Sr2Mg12Ag5 in R-3m was studied in r2SCAN, where its atomic volume equals 23 A^3/atom.
Within r2SCAN, RuNi2La3 in P4/mmm, #123 is found to have an atomic volume of 22 A^3/atom.
Within r2SCAN, Co3CaSi2 in P6/mmm, #191 is found to have an atomic volume of 14 A^3/atom.
Within r²SCAN+rVV10, C5H7N3O3 in P2_1/c, #14 is found to have an atomic volume of 9 A^3/atom. Measurements on it find a volume of 9.69 Å³/atom (200 K, diffraction).
Within r2SCAN, AuPd2Hf in P4/mmm, #123 is found to have an atomic volume of 17 A^3/atom.
Ga3IrSc4 in Pmm2, #25 was studied in r2SCAN, where its atomic volume equals 19 A^3/atom.
ZnPt6Ba2Si in R-3m, #166 was studied in r2SCAN, where its atomic volume equals 21 A^3/atom.
Within r2SCAN, Ba2AgIn3Sn4 in P-4m2 is found to have an atomic volume of 30 A^3/atom.
Within r²SCAN+U, Co2O3F in Cmcm, #63 is found to have an atomic volume of 9 A^3/atom.
Within r2SCAN, Mg2CuZn in Cmcm is found to have an atomic volume of 17 A^3/atom.
HfRu2Ge in Fm-3m, #225 was studied in r2SCAN, where its atomic volume equals 15 A^3/atom.
Within r2SCAN, PdCu2Zn6 in P-62m is found to have an atomic volume of 13 A^3/atom.
KSbCl4 in C2/c, #15 was studied in r²SCAN+rVV10, where its atomic volume equals 29 A^3/atom.
SnTi3 in Pm-3m, #221 was studied in r2SCAN, where its atomic volume equals 18 A^3/atom.
PdFeCaAs2 in I-4m2, #119 was studied in r2SCAN, where its atomic volume equals 19 A^3/atom.
Pu2NpF8 in C2/m, #12 was studied in r2SCAN, where its atomic volume equals 14 A^3/atom.
Within r²SCAN+rVV10, Pr12C6I17 in C2/c, #15 is found to have an atomic volume of 34 A^3/atom. Experiment gives it a volume of 33.56 Å³/atom (diffraction).
Within r2SCAN, Al2Ca3Ge2 in Immm, #71 is found to have an atomic volume of 25 A^3/atom.
Within r²SCAN+rVV10, SnLa8Sb3Te4 in R-3m, #166 is found to have an atomic volume of 34 A^3/atom.
Within r2SCAN, Li2TlNpO6 in R3 is found to have an atomic volume of 12 A^3/atom.
Within r2SCAN, Pt12ZnSb3 in P4/mmm is found to have an atomic volume of 16 A^3/atom.
Within r2SCAN, Y8Te in P-62m, #189 is found to have an atomic volume of 32 A^3/atom.
MgCu4ZnAl2 in P4/mmm was studied in r2SCAN, where its atomic volume equals 13 A^3/atom.
Within r2SCAN, ZnAu6Hf in C2/m, #12 is found to have an atomic volume of 17 A^3/atom.